Simulation summary

crystal, symmetry, case, functional, remark, result, experiment
orthorhombic Fe3Sr2O5, Cmmm, -, r2SCAN, -, density of states within about 0.2 eV of the Fermi level 0.205 states/eV per atom; spin polarisation near the Fermi level -62.67 %; largest spin moment on one atom 3.503 μB, -
tetragonal CuBa2Si2O7, P-421m, at 4 gigapascals, r2SCAN+rVV10, -, volume 14.5 Å³/atom, CuBa2Si2O7 (P-421m) at ambient pressure: volume = 15.19 Å³/atom (diffraction)
cubic TaZrK2O6, Fm-3m, +2.25% isotropic strain within the (001) plane, HSE06, -, volume 14.1 Å³/atom, -
cubic FeMo3, Pm-3n, -, HISS, -, magnetic moment 0.74 μB/atom, -
trigonal Hg2MgTe3, P-3m1, -, r2SCAN, -, density 8.001 g/cm³; mean distance to the nearest neighbour 3.006 Å; lattice constant a 4.293 Å; lattice constant c 10.51 Å; mean distance from the Te site to its 6 nearest neighbours 3.036 Å, -
tetragonal Ta4Sc5S, I4/mmm, -, PET-OMat-S (machine-learned potential), -, bulk modulus 79 GPa, -
PuOI, P4/nmm, -, rVV10, doubtful, density of states within about 0.2 eV of the Fermi level 1.992 states/eV per atom; spin polarisation near the Fermi level 100 %, -
trigonal YLaGeN2O2, P3m1, -, PBEsol, -, electron effective mass 0.53 m_e, -
hexagonal GaMo2C, P-6m2, shear strain of +1.5% between the [1-100] and [11-20] directions, CHGNet 0.3.0 (machine-learned potential), -, energy relative to the unstrained cell 0.176 meV/atom; shear stress 0.384 GPa, -
trigonal NiAuF6, P-3, -, PBEsol, -, volume 12.9 Å³/atom, -
BaSrHg2Sb2, P-3m1, -, r2SCAN, -, lattice constant a 5.199 Å; lattice constant c 8.256 Å; density 7.473 g/cm³; mean distance to the nearest neighbour 3.202 Å; shortest distance from Hg to its first shell of neighbours 3.046 Å; longest distance from Hg to its first shell of neighbours 3.480 Å, -
Ti2NbSb, Ama2, -, r2SCAN, -, density of states within about 0.2 eV of the Fermi level 1.320 states/eV per atom, -
monoclinic SnSc6GeTe4, C2/m, -, SevenNet-l3i5 (machine-learned potential), -, formation energy -1.03 eV/atom, -
SnPbSeTe, P4/nmm, -0.75% biaxial strain in the (001) plane, TASK, doubtful, refractive index at 589 nm 4.139; extinction coefficient at 589 nm 3.018, -
trigonal SnHf4S9Se, P3m1, at 8 gigapascals, TASK, -, calculated smallest direct gap 2.083 eV, -
TiV3Pb2Ge2, P3m1, -, PET-OMat-S (machine-learned potential), without LO-TO splitting, highest zone-center phonon 309 cm-1, -
rhombohedral Al4AuNi2, R-3m, keeping the Ni2CuAl4 lattice, r2SCAN+rVV10, -, density of states within about 0.2 eV of the Fermi level 0.430 states/eV per atom, -
rhombohedral Ta3W2C5, R-3m, keeping the W2Zr3C5 lattice, r2SCAN, -, mean distance to the nearest neighbour 2.267 Å; mean distance from the Ta site to its 6 nearest neighbours 2.297 Å, -
tetragonal Ni2Si3, P-4c2, -, r2SCAN, -, density of states within about 0.4 eV of the Fermi level 0.362 states/eV per atom, -
monoclinic C8H7Cl4N2O2, P21/m, -, HSE06+D3(BJ), -, calculated band gap 0.00 eV, -
triclinic SnTiMg4O8, P-1, -0.5% isotropic strain within the (001) plane, PET-OMat-S (machine-learned potential), -, volume 12.5 Å³/atom, -
hexagonal Ga2ZnSiO6, P-6m2, keeping the ZnGa2GeO6 lattice, rev-vdW-DF2, -, calculated band gap 0.00 eV, -
chalcopyrite SnCdAs2, -, -, AM05, -, formation energy -0.10 eV/atom, "formation enthalpy = -60.7 kJ/mol, or -0.157 eV/atom"
CsRb3Pd2H8, P-4, at 1 GPa, PBEsol, doubtful, hole mass (harmonic mean over directions) 8.493 m_e, -
orthorhombic Ni2Co, Cmcm, -, r2SCAN, -, bulk modulus 218 GPa, -
FeCo4Cu3, Pmmm, -, PET-OMat-S (machine-learned potential), -, shear modulus (Hill average) 69.19 GPa; Young's modulus (Hill average) 183.0 GPa; Poisson's ratio (Hill average) 0.323; longitudinal speed of sound in a polycrystal 5.471 km/s; transverse speed of sound in a polycrystal 2.801 km/s; elastic Debye temperature 415.7 K, -
rhombohedral Bi2CdS4, R-3m, -, r2SCAN+D3(BJ), -, calculated band gap 1.23 eV, -
rhombohedral MoLu6O12, -, -, HSE06, -, calculated band gap 3.64 eV, -
Ti3In, I4/mmm, -, PET-OMAD-S (machine-learned potential), -, volume 17.5 Å³/atom, -
CuCrO4, Cmcm, -, M06-SX, -, largest spin moment on one atom 0.813 μB, -
CrSi2, Fddd, +1.12% shear strain between [010] and [100], r2SCAN, -, onset of strong absorption (10 per μm) 0.979 eV; reflectance at 589 nm 50.27 %; refractive index at 589 nm 4.361; extinction coefficient at 589 nm 2.517; refractive index at 193 nm 2.657; extinction coefficient at 193 nm 3.946, "CrSi2 (P6222): refractive index = 2.702 (at 590.4 nm, polycrystalline film)"
BaTi2O5, C2/m, +3.38% shear strain between [100] and [010], HSE06, "doubtful: the cells may differ in a second way, such as a distortion that only some of them made, so their differences needn't come from the stated change", calculated band gap 3.53 eV, "unstrained BaTi2O5 (C2): band gap = 3.4 eV (single crystal, optical absorption edge)"